C49 zirconium disilicide, at 20 GPa
functional: DFT (PBEsol)
volume per atom: 14.5 Å3/atom
observed: ZrSi2 (Cmcm) at ambient pressure: volume = 16.79 Å³/atom (diffraction)

tetragonal CdSnO2Br2 in P4mm
functional: r2SCAN+rVV10
volume per atom: 19.3 Å3/atom